Calculated properties

Compound & Space group & System & experiment & Functional & Remark & Volume [Å³ per atom] \\
\hline
In$_{3}$Cu$_{5}$O$_{4}$ & Cm & pressurized to 3 GPa & - & r2SCAN & - & 15.2 \\
Sn$_{2}$Ge$_{5}$Si & Ama2 & - & - & PBEsol & - & 25.2 \\
3C-Ag & - & +2% axial strain in the [001] direction & unstrained Ag (Fm-3m): volume = 17.05 Å³/atom (293 K, diffraction) & PBE & - & 17.9 \\
Sc$_{3}$In$_{2}$N$_{5}$ & I4/mmm & biaxial ε$_{∥}$ = +3%, (001) plane & - & PBEsol & - & 12.2 \\
K$_{2}$OsCl$_{5}$Br & I4mm & biaxial ε$_{∥}$ = -1.5%, (001) plane & - & PBE & - & 28.1 \\
akimotoite (MgSiO3) & R-3 & - & volume = 8.75 Å³/atom (diffraction) & PET-MAD-S 1.6+D3(BJ) (machine-learned potential) & - & 8.7 \\
PbO & P63/mmc & - & PbO (P4/nmm): volume = 19.83 Å³/atom (295 K, diffraction) & PBE+D3(BJ) & - & 17.5 \\
In$_{4}$BrClI$_{2}$ & Cm & - & - & r2SCAN & - & 34.8 \\
CsFeS$_{2}$ & Immm & +1% axial strain in the [010] direction & unstrained CsFeS2 (Immm): volume = 28.79 Å³/atom (diffraction) & MACE-MPA-0 (machine-learned potential) & - & 27.1 \\
Bi4Se3Te3 & C2 & - & - & optB86b-vdW & - & 31.5 \\
Ag3Cu2NiIn2 & Amm2 & - & - & PET-OMat-S (machine-learned potential) & - & 16.4 \\
Rb$_{2}$ScAgBr$_{6}$ & I4/mmm & - & - & PET-OMat-S+D3(BJ) (machine-learned potential) & - & 32.2 \\
TiPtSiGe & Pmc2$_{1}$ & biaxial ε$_{∥}$ = +3%, (001) plane & - & LAK & - & 17.0 \\
Al$_{2}$AsSb & P$\bar{4}$m2 & P222 configuration & - & MACE-MPA-0 (machine-learned potential) & - & 26.4 \\
Sr3Mn2O7 & I4/mmm & - & - & revPBE & - & 12.8 \\
SrTiO$_{3}$ & Amm2 & -3% axial strain in the [001] direction & unstrained SrTiO3 (Pm-3m): volume = 11.91 Å³/atom (diffraction) & PBE & - & 12.1 \\
BiSbS$_{3}$ & Cm & - & - & PBE+D3(BJ) & - & 24.2 \\
CuAl$_{4}$ & I4/mmm & - & - & PBE+D4 & - & 14.7 \\
SnS & P$\bar{6}$m2 & - & SnS (Pnma): volume = 24.54 Å³/atom (diffraction) & AM05 & - & 24.0 \\
TiPTe$_{3}$ & R$\bar{3}$ & - & - & PBE+D3(BJ) & - & 26.0 \\
Ti$_{4}$Si$_{3}$Ge & Pmmm & - & - & PET-OMat-S (machine-learned potential) & - & 15.0 \\
InBSb$_{2}$ & P3m1 & biaxial ε$_{∥}$ = -0.8%, (11$\bar{2}$0) plane & - & PBEsol & - & 25.2 \\
GaVO$_{2}$Se$_{2}$ & P$\bar{6}$m2 & - & - & PBE+D3(BJ) & - & 15.0 \\
tetragonal Ruddlesden-Popper Sr$_{3}$Hf$_{2}$O$_{7}$ & - & - & - & MACE-MPA-0 (machine-learned potential) & - & 15.0 \\
Cu$_{3}$PSb & Pmm2 & - & - & PBEsol & - & 16.4 \\
Ta$_{3}$NbO$_{10}$ & Pm & biaxial ε$_{∥}$ = -1.2%, (001) plane & - & PET-OMAD-S (machine-learned potential) & - & 13.6 \\
TiNbSi$_{4}$ & Amm2 & - & - & PBEsol & - & 14.3 \\
PdNi$_{5}$Al$_{6}$ & C2/m & biaxial ε$_{∥}$ = -0.75%, (010) plane & - & SevenNet-l3i5 (machine-learned potential) & - & 12.5 \\
CoAuNi$_{2}$Si$_{4}$ & Pm & biaxial ε$_{∥}$ = -2%, (001) plane & - & GFN1-xTB (tight binding) & doubtful: it relaxed to a cell whose proportions differ from the given one's by over 8% & 14.1 \\
ScGa2AlN4 & Pm & -1% uniaxial strain along [010] & - & SevenNet-l3i5 (machine-learned potential) & - & 12.1 \\
CoNi7Al8 & Pmmm & -1% biaxial strain in the (001) plane & - & PBE & - & 12.0 \\
HfTiO$_{4}$ & P2$_{1}$ & -1% axial strain in the [100] direction & - & PET-MAD-S 1.6+D3(BJ) (machine-learned potential) & - & 10.5 \\